Computed values

crystal & symmetry & experiment & theory & result \\
\hline
tetragonal MnRhPt6 & P4/mmm, no. 123 & - & r2SCAN & plasma frequency ωp 4.61 eV; Fermi-surface rms average of vF 3.07 ×10⁵ m/s; ρ0λ product 7.89 ×10⁻¹⁶ Ω m²; minimum plasma frequency 4.05 eV; maximum plasma frequency 4.87 eV; best-axis ρλ 7.23 ×10⁻¹⁶ Ω m² \\
tetragonal Cu15ZnAl4 & P4/mmm, no. 123 & - & r2SCAN & plasma frequency ωp 8.21 eV; Fermi-surface rms average of vF 10.5 ×10⁵ m/s; ρ0λ product 7.87 ×10⁻¹⁶ Ω m²; minimum plasma frequency 8.02 eV; maximum plasma frequency 8.30 eV; best-axis ρλ 7.59 ×10⁻¹⁶ Ω m² \\
orthorhombic ScFe2BC & Cmcm, no. 63 & - & r2SCAN & plasma frequency ωp 2.55 eV; Fermi-surface rms average of vF 2.83 ×10⁵ m/s; ρ0λ product 23.6 ×10⁻¹⁶ Ω m²; minimum plasma frequency 1.49 eV; maximum plasma frequency 3.05 eV; best-axis ρλ 17.1 ×10⁻¹⁶ Ω m² \\
monoclinic NbBi2 & C2/m, no. 12 & - & r²SCAN+rVV10 & plasma frequency ωp 1.60 eV; Fermi-surface rms average of vF 3.67 ×10⁵ m/s; ρ0λ product 74.9 ×10⁻¹⁶ Ω m²; minimum plasma frequency 1.37 eV; maximum plasma frequency 1.74 eV; best-axis ρλ 65.9 ×10⁻¹⁶ Ω m² \\
monoclinic Ca2Zn2Ga3 & C2/m, no. 12 & - & r2SCAN & plasma frequency ωp 4.66 eV; Fermi-surface rms average of vF 6.32 ×10⁵ m/s; ρ0λ product 15.4 ×10⁻¹⁶ Ω m²; minimum plasma frequency 4.15 eV; maximum plasma frequency 5.13 eV; best-axis ρλ 12.5 ×10⁻¹⁶ Ω m² \\
orthorhombic BiCuS & Pnma, no. 62 & - & r2SCAN & plasma frequency ωp 0.30 eV; Fermi-surface rms average of vF 2.04 ×10⁵ m/s; minimum plasma frequency 0.22 eV; maximum plasma frequency 0.36 eV; best-axis ρλ 858 ×10⁻¹⁶ Ω m² \\
orthorhombic Zr4AlC2 & Cmcm, no. 63 & - & r2SCAN & plasma frequency ωp 3.37 eV; Fermi-surface rms average of vF 4.06 ×10⁵ m/s; ρ0λ product 18.2 ×10⁻¹⁶ Ω m²; minimum plasma frequency 2.60 eV; maximum plasma frequency 4.39 eV; best-axis ρλ 11.3 ×10⁻¹⁶ Ω m² \\
monoclinic Sc2Mg & C2/m, no. 12 & - & r2SCAN & plasma frequency ωp 1.83 eV; Fermi-surface rms average of vF 2.03 ×10⁵ m/s; ρ0λ product 34.3 ×10⁻¹⁶ Ω m²; minimum plasma frequency 1.33 eV; maximum plasma frequency 2.23 eV; best-axis ρλ 27.4 ×10⁻¹⁶ Ω m² \\
In3Sn & C2/m & - & r2SCAN & plasma frequency ωp 9.22 eV; Fermi-surface rms average of vF 13.8 ×10⁵ m/s; ρ0λ product 8.36 ×10⁻¹⁶ Ω m²; minimum plasma frequency 8.85 eV; maximum plasma frequency 9.51 eV; best-axis ρλ 8.07 ×10⁻¹⁶ Ω m² \\
orthorhombic PdAg5Zn6 & Immm, no. 71 & - & r2SCAN & plasma frequency ωp 8.35 eV; Fermi-surface rms average of vF 12.6 ×10⁵ m/s; ρ0λ product 9.23 ×10⁻¹⁶ Ω m²; minimum plasma frequency 7.86 eV; maximum plasma frequency 8.64 eV; best-axis ρλ 8.79 ×10⁻¹⁶ Ω m² \\
hexagonal BaAg4Al & P-6m2, no. 187 & - & r2SCAN & plasma frequency ωp 5.25 eV; Fermi-surface rms average of vF 6.89 ×10⁵ m/s; ρ0λ product 14.6 ×10⁻¹⁶ Ω m²; minimum plasma frequency 4.06 eV; maximum plasma frequency 7.04 eV; best-axis ρλ 8.45 ×10⁻¹⁶ Ω m² \\
orthorhombic AgSnTeS4 & Imma, no. 74 & - & r2SCAN & plasma frequency ωp 2.41 eV; Fermi-surface rms average of vF 3.99 ×10⁵ m/s; ρ0λ product 35.9 ×10⁻¹⁶ Ω m²; minimum plasma frequency 1.83 eV; maximum plasma frequency 3.28 eV; best-axis ρλ 19.6 ×10⁻¹⁶ Ω m² \\
tetragonal Ca2Sc2Bi2As & I4/mmm, no. 139 & - & r²SCAN+rVV10 & plasma frequency ωp 2.32 eV; Fermi-surface rms average of vF 2.98 ×10⁵ m/s; ρ0λ product 30.5 ×10⁻¹⁶ Ω m²; minimum plasma frequency 0.93 eV; maximum plasma frequency 2.77 eV; best-axis ρλ 21.5 ×10⁻¹⁶ Ω m² \\
tetragonal Sc3ZrGa12 & P4/mmm, no. 123 & - & r2SCAN & plasma frequency ωp 6.10 eV; Fermi-surface rms average of vF 8.28 ×10⁵ m/s; ρ0λ product 12.0 ×10⁻¹⁶ Ω m²; minimum plasma frequency 6.04 eV; maximum plasma frequency 6.13 eV; best-axis ρλ 11.8 ×10⁻¹⁶ Ω m² \\
tetragonal GdCuAl3 & I4mm, no. 107 & plasma energy = 3.38 eV (in the basal plane, 295 K, Drude-Lorentz fit of reflectivity) & r2SCAN & plasma frequency ωp 4.31 eV; Fermi-surface rms average of vF 7.33 ×10⁵ m/s; ρ0λ product 20.7 ×10⁻¹⁶ Ω m²; minimum plasma frequency 3.62 eV; maximum plasma frequency 4.62 eV; best-axis ρλ 19.1 ×10⁻¹⁶ Ω m² \\
Sc5Si2Te2 & Cmce & - & r2SCAN & plasma frequency ωp 1.96 eV; Fermi-surface rms average of vF 2.31 ×10⁵ m/s; ρ0λ product 31.8 ×10⁻¹⁶ Ω m²; minimum plasma frequency 1.69 eV; maximum plasma frequency 2.17 eV; best-axis ρλ 27.0 ×10⁻¹⁶ Ω m² \\
Sr3Pt2Sn4 & C2/m & - & r2SCAN & plasma frequency ωp 2.75 eV; Fermi-surface rms average of vF 4.21 ×10⁵ m/s; ρ0λ product 29.7 ×10⁻¹⁶ Ω m²; minimum plasma frequency 2.30 eV; maximum plasma frequency 3.18 eV; best-axis ρλ 23.8 ×10⁻¹⁶ Ω m² \\
MnTa2NbS8 & Pmm2 & - & r²SCAN+rVV10 & plasma frequency ωp 1.74 eV; Fermi-surface rms average of vF 2.29 ×10⁵ m/s; ρ0λ product 40.7 ×10⁻¹⁶ Ω m²; minimum plasma frequency 0.35 eV; maximum plasma frequency 2.48 eV; best-axis ρλ 20.0 ×10⁻¹⁶ Ω m² \\
orthorhombic Y4PtAu3 & Pmm2, no. 25 & - & r2SCAN & plasma frequency ωp 3.91 eV; Fermi-surface rms average of vF 4.61 ×10⁵ m/s; ρ0λ product 16.0 ×10⁻¹⁶ Ω m²; minimum plasma frequency 3.07 eV; maximum plasma frequency 4.37 eV; best-axis ρλ 12.9 ×10⁻¹⁶ Ω m² \\
VMn2Ga5 & I4/mmm & - & r2SCAN & plasma frequency ωp 3.92 eV; Fermi-surface rms average of vF 4.57 ×10⁵ m/s; ρ0λ product 16.6 ×10⁻¹⁶ Ω m²; minimum plasma frequency 3.08 eV; maximum plasma frequency 4.28 eV; best-axis ρλ 14.8 ×10⁻¹⁶ Ω m² \\
Sr3Pt2Ge2 & Immm & - & r2SCAN & plasma frequency ωp 2.71 eV; Fermi-surface rms average of vF 3.21 ×10⁵ m/s; ρ0λ product 25.1 ×10⁻¹⁶ Ω m²; minimum plasma frequency 1.61 eV; maximum plasma frequency 3.73 eV; best-axis ρλ 15.5 ×10⁻¹⁶ Ω m² \\
cubic MgPt7 & Fm-3m, no. 225 & - & r2SCAN & plasma frequency ωp 6.84 eV; Fermi-surface rms average of vF 4.74 ×10⁵ m/s; ρ0λ product 5.63 ×10⁻¹⁶ Ω m² \\
tetragonal Sr2RhAu3Ge4 & P-4m2, no. 115 & - & r2SCAN & plasma frequency ωp 4.77 eV; Fermi-surface rms average of vF 6.22 ×10⁵ m/s; ρ0λ product 14.3 ×10⁻¹⁶ Ω m²; minimum plasma frequency 2.90 eV; maximum plasma frequency 5.47 eV; best-axis ρλ 10.6 ×10⁻¹⁶ Ω m² \\
NbPd2Ge3 & Pmc21 & - & r2SCAN & plasma frequency ωp 3.59 eV; Fermi-surface rms average of vF 4.73 ×10⁵ m/s; ρ0λ product 18.8 ×10⁻¹⁶ Ω m²; minimum plasma frequency 2.29 eV; maximum plasma frequency 4.70 eV; best-axis ρλ 11.1 ×10⁻¹⁶ Ω m² \\
rhombohedral Sc2Au4ZnIn & R-3m, no. 166 & - & r2SCAN & plasma frequency ωp 5.24 eV; Fermi-surface rms average of vF 6.54 ×10⁵ m/s; ρ0λ product 12.8 ×10⁻¹⁶ Ω m²; minimum plasma frequency 5.18 eV; maximum plasma frequency 5.27 eV; best-axis ρλ 12.7 ×10⁻¹⁶ Ω m² \\
Hf4FeRh3 & P4/mmm & - & r2SCAN & plasma frequency ωp 4.55 eV; Fermi-surface rms average of vF 4.69 ×10⁵ m/s; ρ0λ product 11.8 ×10⁻¹⁶ Ω m²; minimum plasma frequency 1.81 eV; maximum plasma frequency 5.43 eV; best-axis ρλ 8.47 ×10⁻¹⁶ Ω m² \\
monoclinic Y6C3Cl5 & C2/m, no. 12 & - & r2SCAN & plasma frequency ωp 2.09 eV; Fermi-surface rms average of vF 4.66 ×10⁵ m/s; ρ0λ product 54.4 ×10⁻¹⁶ Ω m²; minimum plasma frequency 0.64 eV; maximum plasma frequency 2.77 eV; best-axis ρλ 30.3 ×10⁻¹⁶ Ω m² \\
monoclinic AuSiTe & C2/m, no. 12 & - & r²SCAN+rVV10 & plasma frequency ωp 5.24 eV; Fermi-surface rms average of vF 9.31 ×10⁵ m/s; ρ0λ product 17.6 ×10⁻¹⁶ Ω m²; minimum plasma frequency 2.01 eV; maximum plasma frequency 8.17 eV; best-axis ρλ 7.77 ×10⁻¹⁶ Ω m² \\
Ti2WIn & P4/mmm & - & r2SCAN & plasma frequency ωp 3.78 eV; Fermi-surface rms average of vF 3.95 ×10⁵ m/s; ρ0λ product 15.0 ×10⁻¹⁶ Ω m²; minimum plasma frequency 3.48 eV; maximum plasma frequency 3.92 eV; best-axis ρλ 14.8 ×10⁻¹⁶ Ω m² \\
monoclinic Pd2AsSe3 & C2/m, no. 12 & - & r2SCAN & plasma frequency ωp 3.28 eV; Fermi-surface rms average of vF 4.66 ×10⁵ m/s; ρ0λ product 23.8 ×10⁻¹⁶ Ω m²; minimum plasma frequency 2.50 eV; maximum plasma frequency 3.64 eV; best-axis ρλ 20.3 ×10⁻¹⁶ Ω m² \\
monoclinic Na3U2HfN6 & C2/m, no. 12 & - & r2SCAN & plasma frequency ωp 0.34 eV; Fermi-surface rms average of vF 0.97 ×10⁵ m/s; ρ0λ product 411 ×10⁻¹⁶ Ω m²; minimum plasma frequency 0.03 eV; maximum plasma frequency 0.42 eV; best-axis ρλ 275 ×10⁻¹⁶ Ω m² \\
hexagonal V4GeC2S & P-6m2, no. 187 & - & r2SCAN & plasma frequency ωp 4.03 eV; Fermi-surface rms average of vF 3.27 ×10⁵ m/s; ρ0λ product 11.0 ×10⁻¹⁶ Ω m²; minimum plasma frequency 3.45 eV; maximum plasma frequency 4.29 eV; best-axis ρλ 9.64 ×10⁻¹⁶ Ω m² \\